Calculated properties

## MgO (Fm-3m), +2.4% biaxial strain in the (001) plane
r²SCAN+D3(BJ) results
atomic volume: 9 A^3/atom
observed: unstrained MgO (Fm-3m): volume 9.33 Å³/atom (298 K, diffraction)

## LiGa (Fd-3m), -1% biaxial strain in the (001) plane
DFT (PBEsol) results
remark: doubtful
atomic volume: 14 A^3/atom
observed: unstrained LiGa (Fd-3m): volume 14.54 Å³/atom (diffraction)